Simulation summary

* AgCuIn2Se2Te2 (C2, no. 5): DFT (LDA) mean atomic volume 28 Å^3/atom
* C10H8BrN3O2 (P21/m, no. 11), +1% (001) biaxial strain: PET-OMAD-S+D3(BJ) (machine-learned potential) mean atomic volume 11 Å^3/atom [expt.: unstrained C10H8BrN3O2 (P21/m): volume = 11.20 Å³/atom (250 K, diffraction)]
* La2Mo2C3 (C2/m, no. 12): WC mean atomic volume 17 Å^3/atom
* BaAg2GeSSe3 (Cm, no. 8), -2.25% [100] uniaxial strain: DFT-HSE06 mean atomic volume 26 Å^3/atom
* FeGa3 (P42/mnm, no. 136), -0.75% [100] uniaxial strain: MACE-MPA-0+D3(BJ) (machine-learned potential) mean atomic volume 15 Å^3/atom [expt.: unstrained FeGa3 (P42/mnm): volume = 16.07 Å³/atom (diffraction)]
* Al8P4As3Sb (P3m1, no. 156): MACE-MPA-0 (machine-learned potential) mean atomic volume 23 Å^3/atom
* full-Heusler Co2MnGa: DFT-PBEsol mean atomic volume 11 Å^3/atom
* LaYO3 (R-3), at 3 GPa: DFT-r2SCAN mean atomic volume 16 Å^3/atom
* Ta5W4Mo (P4/mmm, no. 123), -3% [110] uniaxial strain: DFT-r2SCAN mean atomic volume 17 Å^3/atom
* Mg2Ge3ZnS6 (P2/m, no. 10), at p = 6 GPa: DFT-PBEsol mean atomic volume 17 Å^3/atom
* Hf2TiGe2 (P4/mbm, no. 127): DFT-HSE06 mean atomic volume 18 Å^3/atom
* SbTeSe3 (P21/m, no. 11): DFT-r2SCAN mean atomic volume 31 Å^3/atom